Crystal  Symmetry  Case  Method  Remark  Result  expt.
tetragonal CoIr2W  I4/mmm, No. 139  -  r2SCAN  -  density of states N(E) averaged over approximately EF ± 0.2 eV 0.443 states/eV per atom; average Fermi velocity 5.457 10⁵ m/s; spin polarization ratio near the Fermi energy -4.15 %; largest on-site spin moment 1.767 μ_B; energy difference ΔE with respect to the Cmcm phase -32.02 meV atom⁻¹  -
hexagonal IrGe  P63/mmc, No. 194  -  HSEsol  -  density of states N(E) averaged over approximately EF ± 0.2 eV 0.285 states/eV per atom; average Fermi velocity 9.998 10⁵ m/s; energy difference ΔE with respect to the Pnma phase 89.84 meV atom⁻¹  -
VNbO4  Cmmm  -  LAK  -  density of states N(E) averaged over approximately EF ± 0.2 eV 0.239 states/eV per atom; spin polarization ratio near the Fermi energy 97.08 %; largest on-site spin moment 1.769 μ_B  -
CdI2-type HfTe2  -  -3.6% (0001) biaxial strain  LDA  -  density of states N(E) averaged over approximately EF ± 0.2 eV 0.349 states/eV per atom; average Fermi velocity 6.448 10⁵ m/s; strain energy Es 23.11 meV atom⁻¹; ⟨σ∥⟩ (tension positive) -3.873 GPa  -
orthorhombic MoV4Ti  Cmmm, No. 65  -  HSE06  -  density of states N(E) averaged over approximately EF ± 0.2 eV 0.784 states/eV per atom; Voigt–Reuss–Hill shear modulus 60.02 GPa; Young's modulus (Voigt–Reuss–Hill average) 163.3 GPa; Poisson's ratio (Voigt–Reuss–Hill average) 0.360; longitudinal sound velocity vl (polycrystalline) 6.331 km/s; S-wave velocity of the polycrystalline material 2.957 km/s  -
trigonal In2NSb  P3m1, No. 156  -  LDA  -  density of states N(E) averaged over approximately EF ± 0.2 eV 0.360 states/eV per atom  -
Cu5Sn  R32  -  SCAN+rVV10  -  density of states N(E) averaged over approximately EF ± 0.2 eV 0.274 states/eV per atom  -
GeSb3  R-3m  -  WC  -  density of states N(E) averaged over approximately EF ± 0.2 eV 0.407 states/eV per atom  -
infinite-layer NiLaO2  -  -  LDA+U  -  density of states N(E) averaged over approximately EF ± 0.2 eV 0.111 states/eV per atom; spin polarization ratio near the Fermi energy 53.82 %; largest on-site spin moment 0.963 μ_B  -
trigonal Fe2O  P-3m1, No. 164  -  r2SCAN  -  density of states N(E) averaged over approximately EF ± 0.2 eV 0.671 states/eV per atom; average Fermi velocity 2.580 10⁵ m/s; spin polarization ratio near the Fermi energy -82.76 %; largest on-site spin moment 3.287 μ_B  -
cubic V2U  Fd-3m, No. 227  +4.5% axial strain along [001] at fixed cross-section  HISS  -  density of states N(E) averaged over approximately EF ± 0.2 eV 1.241 states/eV per atom; strain energy Es 23.46 meV atom⁻¹; applied uniaxial stress (σ > 0 for tension) 9.938 GPa  -
Cu3Au-type Pt3Ti  -  +1% axial strain along [001] at fixed cross-section  LDA  doubtful  density of states N(E) averaged over approximately EF ± 0.2 eV 0.488 states/eV per atom; average Fermi velocity 2.323 10⁵ m/s  -
monoclinic NiCoZr2Si2  C2/m, No. 12  -  r2SCAN  -  density of states N(E) averaged over approximately EF ± 0.2 eV 0.534 states/eV per atom  -
BaMg2LaCu  P4/mmm  -  PBEsol  -  density of states N(E) averaged over approximately EF ± 0.2 eV 1.045 states/eV per atom  -
orthorhombic SnNi5  Cmmm, No. 65  +1% (001) biaxial strain  LDA  -  density of states N(E) averaged over approximately EF ± 0.2 eV 1.481 states/eV per atom  -
B2 FeRh  -  -  LDA  -  density of states N(E) averaged over approximately EF ± 0.2 eV 1.379 states/eV per atom; average Fermi velocity 2.894 10⁵ m/s; spin polarization ratio near the Fermi energy -47.15 %; Voigt–Reuss–Hill shear modulus 74.48 GPa; Young's modulus (Voigt–Reuss–Hill average) 199.3 GPa; single-crystal elastic constant C11 257.2 GPa  Young's modulus 170 GPa (measured Young's modulus)